Calculated properties

DFT (LDA) predicts that Zn2GaAl3O8 [Cm, No. 8] (under biaxial strain of -4.5% in the (010) plane, other dimensions fixed) has an average nearest-neighbor distance of 1.820 Å, a shortest Ga–neighbor distance in the first coordination shell of 1.761 Å and a maximum first-shell Ga–neighbour separation r_max of 1.930 Å. DFT-PBE predicts that Sc4In3N7 [R3m, No. 160] has an electron effective mass of 0.53 m_e. DFT-PBE gives VO [I4/mmm] (at 2 GPa) a magnetic moment of 0.00 μB/atom. DFT-PBEsol gives LiCdPtSn [F-43m, No. 216] a lowest zone-centre optic mode frequency (negative when imaginary) of 112.3 cm-1. DFT (LDA) gives gallium phosphide (remark: without LO-TO splitting) a top zone-centre optical mode of 368 cm-1. In the lab, it shows a highest zone-centre phonon of 364.2 cm⁻¹ (far-infrared ellipsometry). DFT-PBEsol gives RbCuH2O2 [C2, No. 5] a D_calc of 3.236 g cm⁻³, an average nearest-neighbor distance of 1.410 Å, a lattice constant a of 7.481 Å, a lattice parameter c of 4.219 Å, an interaxial angle β in the conventional cell of 108.7 degrees and an average of the 12 shortest interatomic distances from the Rb site of 3.005 Å. DFT-PBEsol predicts that YScO3 [Imma] has a volume of 12.3 A^3/atom. WC gives NbBSi2 [R3m, No. 160] (fixed NbBGe2 cell) a DOS near EF (about ±0.2 eV) of 0.375 states/eV per atom and an average Fermi velocity of 5.641 10⁵ m/s. DFT (LDA) predicts that Sn5Si7 [P3m1, No. 156] (+1.6% (10-10) biaxial strain) has an elastic strain energy of 5.125 meV per atom and a mean in-plane stress (negative in compression) of 2.007 GPa. SevenNet-0 (machine-learned potential) predicts that CaCu2ZrS4 [Pc, No. 7] has a volume of 19.1 A^3/atom. DFT-PBEsol predicts that TaSi4C5 [P3m1, No. 156] has a calculated VBM–CBM gap of 0.00 eV. MACE-MPA-0 (machine-learned potential) predicts that Hf4CO3 [Pmmm, No. 47] (remark: without LO-TO splitting) has a top zone-centre optical mode of 523 cm-1. DFT-PBEsol gives LiInOTe [Pmm2] (-0.75% biaxial strain in the (001) plane) a volume of 21.3 A^3/atom. SevenNet-l3i5 (machine-learned potential) gives ordered Sc0.5In0.5N [R-3m, No. 166] a volume of 12.4 A^3/atom. rev-vdW-DF2 gives ordered Sn0.5Ge0.5Se [R-3m, No. 166] (+3% (11-20) biaxial strain) a calculated VBM–CBM gap of 0.00 eV. DFT-PBE predicts that ordered Nb0.5Ta0.5B [P4/mmm, No. 123] has a volume of 12.2 A^3/atom. DFT-PBEsol gives a nanosheet of HfPtS2Te2 (remark: doubtful) a DOS near EF (about ±0.2 eV) of 0.273 states/eV per atom. MEAM (force field) gives Mn2Fe3Co3 [Pmm2, No. 25] (uniaxially strained by +3.6% along [100]) a volume of 11.7 A^3/atom. PET-OMat-S+D3(BJ) (machine-learned potential) predicts that SrMgSe2 [R-3m] (-0.75% biaxial strain in the (0001) plane) has a lowest zone-centre optic mode frequency (negative when imaginary) of 120.0 cm-1. GFN1-xTB (tight binding) gives Si2GeC [P63mc] (+3% biaxial strain in the (0001) plane) a calculated VBM–CBM gap of 0.00 eV. DFT-r2SCAN predicts that zirconium silicate [F-43m, No. 216] (remark: doubtful) has a directionally averaged hole effective mass (harmonic mean) of 2.148 m_e. DFT-HSE06 gives Ti2NbVS8 [Pmmm, No. 47] (under +4.5% shear between [010] and [100]) a maximum spin magnetic moment on a single atom of 1.457 μB. DFT-PBEsol predicts that SnGeSi4N8 [Pm] (-3% biaxial strain in the (001) plane) (remark: doubtful) has a directionally averaged hole effective mass (harmonic mean) of 4.736 m_e. DFT-r2SCAN predicts that fluorite-type CoSi2 [Fm-3m] (+1.6% biaxial strain in the (001) plane, other dimensions held) has a DOS near EF (about ±0.2 eV) of 0.333 states/eV per atom and an average Fermi velocity of 7.739 10⁵ m/s.